Calculated properties

| Formula | Space group | System | Theory | net magnetization [μ_B/atom] | measured |
|---|---|---|---|---|---|
| rhombohedral Li<sub>2</sub>NiMn<sub>3</sub>O<sub>8</sub> | R3m | - | GGA-PBEsol | 0.50 | LiNi0.5Mn1.5O4 (cation-ordered cubic spinel, P4332): saturation moment per atom = 0.4571 μB (powder, 2 K, VSM magnetization isotherm) |
| orthorhombic MnFeNiO<sub>4</sub> | Imma | under uniaxial strain of +1.6% in the [100] direction, other dimensions fixed | GGA-PBEsol | 0.14 | - |
| orthorhombic CoGeSb | Pbca | - | GGA-PBE | 0.00 | - |
| cubic NbMn<sub>2</sub>Al | Fm-3m | - | GGA-PBE | 0.50 | - |
| orthorhombic HFeSe<sub>2</sub> | Pnnm | (100) biaxial strain, ε = +4.5% | GGA-PBE | 0.24 | - |
| tetragonal CoAgCuAl | I-4m2 | - | r2SCAN+rVV10 | 0.00 | - |
| orthorhombic MnNiSSe | Pmc2<sub>1</sub> | under uniaxial strain of +1% in the [100] direction, other dimensions fixed | GGA-PBEsol | 0.75 | - |
| orthorhombic Fe<sub>2</sub>MnPt<sub>3</sub>Ni<sub>2</sub> | Pmmm | - | PW91 | 1.44 | - |
| orthorhombic HfVSe<sub>4</sub> | Cmmm | +3% [100] uniaxial strain | r²SCAN | 0.17 | - |
| orthorhombic SrNi<sub>2</sub>PbO<sub>6</sub> | Amm2 | - | PBE+U | 0.19 | - |
| Zr3Mn2Ge6 | Pmmn | - | GGA-PBE | 0.36 | - |
| TaCo4Al | P-3m1 | spins ferromagnetic | GGA-PBE | 0.31 | - |